Sn2Ge3C (space group P3m1) by DFT-PBEsol => C33 155.4 GPa, C44 34.76 GPa, Hill-averaged Poisson ratio 0.273, HV (empirical estimate) 5.705 GPa, polycrystalline longitudinal sound velocity 4.562 km/s, polycrystalline transverse sound velocity 2.550 km/s
AgCl₃Na₂ (space group #71), (010) surface plane, thickness t = 11.1 Å by hybrid DFT (HSE06) => CBM depth below vacuum 2.32 eV
Cl₂CsFHg (space group #11), (010) surface plane, thickness t = 11.2 Å by DFT-PBEsol => ionization potential 6.23 eV
Ru4IrNiAl4 (space group P4mm), (110) surface, 6.2 Å film by DFT-PBEsol => DOS within ~0.2 eV of EF 1.151 states/eV per atom
SSb₆Se₃Te₅ (space group #8), sheet, 1-layer by HSE06+D3 (remark: doubtful) => CBM depth below vacuum 4.31 eV
LaBiO3 (space group Pnma), (100) surface, 9.7 Å film by DFT-PBEsol => surface energy 0.71 J/m²
β-diarsenic tritelluride (space group #166) by r2SCAN+rVV10 => cell length a 4.051 angstrom, c lattice constant 29.83 angstrom; vs experiment: a = 4.047, c = 29.492 Å (300 K, powder diffraction)
RuRhAl2 (space group Fm-3m) by DFT-PBEsol (remark: doubtful) => DOS within ~0.4 eV of EF 0.411 states/eV per atom